Formula	Space group	System	Functional	Remark	Result	measured
trigonal HfSeTe	P3m1	freestanding sheet, layer count 3	PBE+D3(BJ)	doubtful	vacuum work function 4.86 eV	-
WC-type NbN	P-6m2	(11-20) surface, 8.8 Å film	PBEsol	-	vacuum work function 4.16 eV	NbN (phase not stated): work function 3.92 eV
wurtzite MgS	P63mc	-	PET-OMat-S (machine-learned potential)	-	atomic volume 23.1 Å³/atom	MgS (Fm-3m): volume 17.61 Å³/atom (diffraction)
rhombohedral InAlPSb	R3m	neutral aluminum-on-indium antisite (Al_In), supercell of 28 atoms	LDA	-	average nearest-neighbor outward relaxation at the defect site -0.128 Å; maximum host-atom displacement Δr_max 0.130 Å	-